trigonal S$_{3}$SeSnTi [P3m1] was studied in MACE-MPA-0+D3(BJ) (machine-learned potential), where its VRH shear modulus G equals 21.45 GPa, its Hill-averaged Young's modulus equals 53.16 GPa, its elastic stiffness constant C$_{11}$ equals 121.9 GPa, its elastic stiffness constant C$_{12}$ equals 35.29 GPa, its elastic stiffness constant C$_{13}$ equals 7.41 GPa and its elastic stiffness constant C$_{33}$ equals 32.58 GPa.

orthorhombic CaO$_{6}$SnTi$_{2}$ [Pmm2] was studied in MACE-MPA-0 (machine-learned potential), where its VRH shear modulus G equals 44.46 GPa and its Hill-averaged Young's modulus equals 111.1 GPa.

Within rVV10, rhombohedral germanium monotelluride is found to have a VRH shear modulus G of 21.31 GPa, a Hill-averaged Young's modulus of 52.71 GPa, an elastic stiffness constant C$_{11}$ of 82.23 GPa, an elastic stiffness constant C$_{12}$ of 19.39 GPa and an elastic stiffness constant C$_{13}$ of 20.31 GPa. When it is measured, the shear modulus is 20 GPa (resonant ultrasound spectroscopy at room temperature) and the Young's modulus is 58.5 GPa (rhombohedral, ceramic, 300 K, derived from ultrasonic sound velocities).

monoclinic GeIn$_{2}$O$_{7}$Sn [Cm] was studied in SevenNet-0 (machine-learned potential), where its VRH shear modulus G equals 38.81 GPa, its Hill-averaged Young's modulus equals 102.8 GPa, its Voigt-Reuss-Hill Poisson ratio ν$_{VRH}$ equals 0.325, its isotropic aggregate V$_{P}$ equals 5.170 km/s, its transverse wave speed c$_{T}$ in a polycrystalline solid equals 2.633 km/s and its Debye temperature Θ$_{D}$ from the average sound velocity equals 361.3 K.

Within PBEsol, wurtzite InAs [P63mc] is found to have a VRH shear modulus G of 25.76 GPa, a Hill-averaged Young's modulus of 66.93 GPa, an elastic stiffness constant C$_{11}$ of 92.58 GPa, an elastic stiffness constant C$_{12}$ of 41.72 GPa, an elastic stiffness constant C$_{13}$ of 30.62 GPa and an elastic stiffness constant C$_{33}$ of 109.1 GPa. In the lab, InAs (F-43m) shows a shear modulus of 28 GPa and a Young's modulus of 74 GPa.

Within PBEsol, NaF [P63/mmc] is found to have a VRH shear modulus G of 13.20 GPa, a Hill-averaged Young's modulus of 35.54 GPa, a ΔE relative to the B1 phase of 46.92 meV atom⁻¹ and a Voigt-Reuss-Hill Poisson ratio ν$_{VRH}$ of 0.346. In the lab, NaF (Fm-3m) shows a Young's modulus of 77 GPa (polycrystal, 298 K). In the lab, NaF (cubic, Fm-3m) shows a shear modulus of 31 GPa (polycrystal, 293 K) and a Poisson's ratio of 0.24 (293 K, polycrystal average from single-crystal data).

Within MACE-MPA-0 (machine-learned potential), rhombohedral Cd$_{4}$GeO$_{12}$SiSn$_{2}$ [R$\bar{3}$] is found to have a VRH shear modulus G of 79.15 GPa, a Hill-averaged Young's modulus of 205.9 GPa, a Voigt-Reuss-Hill Poisson ratio ν$_{VRH}$ of 0.301, an isotropic aggregate V$_{P}$ of 6.228 km/s, a transverse wave speed c$_{T}$ in a polycrystalline solid of 3.322 km/s and a Debye temperature Θ$_{D}$ from the average sound velocity of 491.8 K.

Within spline MEAM (force field), hexagonal diamond silicon is found to have a VRH shear modulus G of 51.96 GPa, a Hill-averaged Young's modulus of 133.4 GPa, an energy difference ΔE relative to the diamond-type (A4) structure of -9.25 meV atom⁻¹, a Voigt-Reuss-Hill Poisson ratio ν$_{VRH}$ of 0.284, an empirically predicted hardness H$_{V}$ of 7.846 GPa and an isotropic aggregate V$_{P}$ of 8.597 km/s. Measurements on Si (Fd-3m) find a shear modulus of 68.9 GPa, a Young's modulus of 169 GPa (single crystal, bulk crystal), a Poisson's ratio of 0.28 (298 K), a Vickers hardness of 11.7 GPa (175 g load) and a longitudinal speed of sound of 9.2 km/s.

Within PET-MAD-S 1.6 (machine-learned potential), hexagonal ordered Si$_{0.5}$Ge$_{0.5}$ [P6$_{3}$/mmc] is found to have a VRH shear modulus G of 32.68 GPa, a Hill-averaged Young's modulus of 86.80 GPa and a relative energy vs. the P63mc polymorph of 470.1 meV atom⁻¹.

Within EAM (force field), rhombohedral CuTi [R$\bar{3}$m] (remark: doubtful: it relaxed to a cell whose proportions differ from the given one's by over 8%) is found to have a VRH shear modulus G of 29.03 GPa, a Hill-averaged Young's modulus of 78.65 GPa, an elastic stiffness constant C$_{11}$ of 159.9 GPa, an elastic stiffness constant C$_{12}$ of 71.06 GPa, an elastic stiffness constant C$_{13}$ of 51.70 GPa and an elastic stiffness constant C$_{33}$ of 147.3 GPa. Experimentally, CuTi (amorphous) has a Young's modulus of 96.7 GPa (293 K).

Li2NiSiO4 [Fmm2] was studied in rigid-ion Morse (force field) (remark: doubtful: it relaxed to a cell whose proportions differ from the given one's by over 8%), where its VRH shear modulus G equals 46.66 GPa, its Hill-averaged Young's modulus equals 124.3 GPa, its highest zone-center phonon frequency of the computed cell equals 891.2 cm^-1, its Voigt-Reuss-Hill Poisson ratio ν$_{VRH}$ equals 0.332, its isotropic aggregate V$_{P}$ equals 7.476 km/s and its transverse wave speed c$_{T}$ in a polycrystalline solid equals 3.748 km/s.

hexagonal ordered In$_{0.5}$Ga$_{0.5}$S [P6$_{3}$mc] was studied in PET-OMAD-S+D3(BJ) (machine-learned potential), where its VRH shear modulus G equals 21.68 GPa, its Hill-averaged Young's modulus equals 55.36 GPa, its elastic stiffness constant C$_{11}$ equals 95.66 GPa, its elastic stiffness constant C$_{12}$ equals 34.54 GPa, its elastic stiffness constant C$_{13}$ equals 18.07 GPa and its elastic stiffness constant C$_{33}$ equals 57.00 GPa.

Within PBE, trigonal AlAs$_{3}$GaIn [P3m1] is found to have a VRH shear modulus G of 32.69 GPa, a Hill-averaged Young's modulus of 82.26 GPa, an elastic stiffness constant C$_{11}$ of 104.5 GPa, an elastic stiffness constant C$_{12}$ of 35.80 GPa, an elastic stiffness constant C$_{13}$ of 28.51 GPa and an elastic stiffness constant C$_{33}$ of 115.7 GPa.

wurtzite boron phosphide was studied in PW91, where its VRH shear modulus G equals 156.4 GPa, its Hill-averaged Young's modulus equals 352.8 GPa, its elastic stiffness constant C$_{11}$ equals 389.6 GPa, its elastic stiffness constant C$_{12}$ equals 57.54 GPa and its elastic stiffness constant C$_{13}$ equals 23.22 GPa. As measured, BP (F-43m) has a shear modulus of 136 GPa and a Young's modulus of 362 GPa (polycrystal, nanoindentation).

rhombohedral ZnSnAs$_{2}$ (zinc tin arsenide) [R3m] was studied in SevenNet-l3i5 (machine-learned potential), where its VRH shear modulus G equals 17.06 GPa, its Hill-averaged Young's modulus equals 45.90 GPa, its relative energy vs. the I$\bar{4}$2d polymorph equals 30.93 meV atom⁻¹, its Voigt-Reuss-Hill Poisson ratio ν$_{VRH}$ equals 0.345, its isotropic aggregate V$_{P}$ equals 3.704 km/s and its transverse wave speed c$_{T}$ in a polycrystalline solid equals 1.800 km/s. Experiment gives ZnSnAs2 (I-42d) a Young's modulus of 97.7 GPa and a transverse speed of sound of 2.49 km/s.

hexagonal GaAs (gallium(III) arsenide) [P6$_{3}$mc] (on the lattice of InAs) was studied in r2SCAN, where its VRH shear modulus G equals 30.04 GPa, its Hill-averaged Young's modulus equals 61.72 GPa, its elastic stiffness constant C$_{11}$ equals 60.65 GPa, its elastic stiffness constant C$_{12}$ equals 4.57 GPa, its elastic stiffness constant C$_{13}$ equals -1.76 GPa and its elastic stiffness constant C$_{33}$ equals 72.66 GPa. When unstrained GaAs (F-43m) is measured, the Young's modulus is 116 GPa. When unstrained GaAs (phase not stated) is measured, the shear modulus is 46.6 GPa (isotropic average).

tetragonal CdPbSSe [P4/mmm] was studied in MACE-MPA-0 (machine-learned potential), where its VRH shear modulus G equals 24.46 GPa, its Hill-averaged Young's modulus equals 63.04 GPa, its elastic stiffness constant C$_{11}$ equals 83.27 GPa, its elastic stiffness constant C$_{12}$ equals 42.71 GPa, its elastic stiffness constant C$_{13}$ equals 25.26 GPa and its elastic stiffness constant C$_{33}$ equals 94.37 GPa.

tetragonal Cu$_{6}$SbSn [P4/mmm] was studied in SevenNet-l3i5 (machine-learned potential), where its VRH shear modulus G equals 19.03 GPa, its Hill-averaged Young's modulus equals 54.14 GPa, its elastic stiffness constant C$_{11}$ equals 154.2 GPa, its elastic stiffness constant C$_{12}$ equals 97.62 GPa, its elastic stiffness constant C$_{13}$ equals 97.33 GPa and its elastic stiffness constant C$_{33}$ equals 155.6 GPa.

Within MACE-MPA-0 (machine-learned potential), hexagonal Ag$_{2}$Al$_{3}$La [P6/mmm] is found to have a VRH shear modulus G of 43.68 GPa, a Hill-averaged Young's modulus of 111.7 GPa, an elastic stiffness constant C$_{11}$ of 127.8 GPa, an elastic stiffness constant C$_{12}$ of 54.32 GPa, an elastic stiffness constant C$_{13}$ of 57.27 GPa and an elastic stiffness constant C$_{33}$ of 169.9 GPa.

orthorhombic Cu$_{2}$Se$_{4}$SrTi [Ama2] was studied in PET-OMAD-S (machine-learned potential), where its VRH shear modulus G equals 16.90 GPa and its Hill-averaged Young's modulus equals 44.69 GPa.

rutile (titania) was studied in PBEsol, where its VRH shear modulus G equals 112.1 GPa, its Hill-averaged Young's modulus equals 289.0 GPa, its elastic stiffness constant C$_{11}$ equals 278.0 GPa, its elastic stiffness constant C$_{12}$ equals 195.5 GPa and its elastic stiffness constant C$_{13}$ equals 162.1 GPa. As measured, it has a shear modulus of 111.5 GPa (polycrystal, 298 K, density 4250 kg/m3, read from graph), a Young's modulus of 284.2 GPa (rutile, polycrystal, 298 K), a C11 of 271.4 GPa (rutile, single crystal, 298 K, adiabatic), a C12 of 176 GPa (rutile, single crystal, 293 K) and a C13 of 146.6 GPa (rutile, single crystal).

Within MACE-MPA-0 (machine-learned potential), trigonal AlCu$_{4}$Ga$_{3}$O$_{8}$ [P$\bar{3}$m1] is found to have a VRH shear modulus G of 58.54 GPa, a Hill-averaged Young's modulus of 154.5 GPa, an elastic stiffness constant C$_{11}$ of 214.6 GPa, an elastic stiffness constant C$_{12}$ of 75.60 GPa, an elastic stiffness constant C$_{13}$ of 85.33 GPa and an elastic stiffness constant C$_{33}$ of 420.4 GPa.

GaN (gallium(III) nitride) was studied in PBE, where its VRH shear modulus G equals 104.4 GPa, its Hill-averaged Young's modulus equals 260.1 GPa, its elastic stiffness constant C$_{11}$ equals 323.3 GPa, its elastic stiffness constant C$_{12}$ equals 111.5 GPa and its elastic stiffness constant C$_{13}$ equals 77.79 GPa. As measured, GaN (P63mc) has a shear modulus of 123 GPa (isotropic average of measured elastic constants), a Young's modulus of 308 GPa (single crystal), a C11 of 390 GPa (wurtzite), a C12 of 145 GPa (single crystal, 300 K) and a C13 of 106 GPa (single crystal, 300 K).

Within PET-OMat-S (machine-learned potential), tetragonal CuFeNi$_{3}$Pt$_{3}$ [P$\bar{4}$m2] is found to have a VRH shear modulus G of 76.11 GPa, a Hill-averaged Young's modulus of 201.2 GPa, an elastic stiffness constant C$_{11}$ of 246.3 GPa, an elastic stiffness constant C$_{12}$ of 161.3 GPa, an elastic stiffness constant C$_{13}$ of 151.7 GPa and an elastic stiffness constant C$_{33}$ of 268.7 GPa.

Within PET-MAD-S 1.6+D3(BJ) (machine-learned potential), monoclinic ordered In$_{0.75}$Ga$_{0.25}$Se [Pm] is found to have a VRH shear modulus G of 17.00 GPa, a Hill-averaged Young's modulus of 43.15 GPa and a Voigt-Reuss-Hill Poisson ratio ν$_{VRH}$ of 0.269.

monoclinic C$_{3}$NbTa$_{2}$ [C2/m] was studied in PET-OMat-S (machine-learned potential), where its VRH shear modulus G equals 174.1 GPa and its Hill-averaged Young's modulus equals 439.0 GPa.

Within MACE-MPA-0 (machine-learned potential), Sn5Ge3C4 [P3m1] is found to have a VRH shear modulus G of 11.91 GPa, a Hill-averaged Young's modulus of 33.69 GPa, an elastic stiffness constant C$_{11}$ of 108.7 GPa, an elastic stiffness constant C$_{12}$ of 62.06 GPa, an elastic stiffness constant C$_{13}$ of 44.31 GPa and an elastic stiffness constant C$_{33}$ of 83.13 GPa.

Fe3CoNi2 [P3m1] was studied in EAM (force field), where its VRH shear modulus G equals 42.96 GPa, its Hill-averaged Young's modulus equals 116.7 GPa, its elastic stiffness constant C$_{11}$ equals 209.5 GPa, its elastic stiffness constant C$_{12}$ equals 150.8 GPa, its elastic stiffness constant C$_{13}$ equals 65.91 GPa and its elastic stiffness constant C$_{33}$ equals 256.9 GPa.

Within EAM (force field), tetragonal Ag$_{2}$Cu$_{7}$Pt$_{3}$ [P$\bar{4}$m2] is found to have a VRH shear modulus G of 39.93 GPa, a Hill-averaged Young's modulus of 109.1 GPa, an elastic stiffness constant C$_{11}$ of 154.2 GPa, an elastic stiffness constant C$_{12}$ of 123.5 GPa, an elastic stiffness constant C$_{13}$ of 123.1 GPa and an elastic stiffness constant C$_{33}$ of 174.8 GPa.

Cd3SbAs [Cmme] was studied in PET-MAD-S 1.6 (machine-learned potential), where its VRH shear modulus G equals 12.31 GPa and its Hill-averaged Young's modulus equals 33.82 GPa.

Within MACE-MPA-0 (machine-learned potential), orthorhombic B$_{4}$Fe$_{3}$Ni [Imm2] is found to have a VRH shear modulus G of 140.6 GPa, a Hill-averaged Young's modulus of 353.2 GPa, a Voigt-Reuss-Hill Poisson ratio ν$_{VRH}$ of 0.256, an isotropic aggregate V$_{P}$ of 7.732 km/s, a transverse wave speed c$_{T}$ in a polycrystalline solid of 4.426 km/s and a Debye temperature Θ$_{D}$ from the average sound velocity of 738.4 K.

Within rigid-ion Morse (force field), trigonal ordered Mg$_{0.5}$Zn$_{0.5}$O [P3m1] is found to have a VRH shear modulus G of 34.33 GPa, a Hill-averaged Young's modulus of 94.87 GPa and a relative energy vs. the Cm polymorph of 1.09 meV atom⁻¹.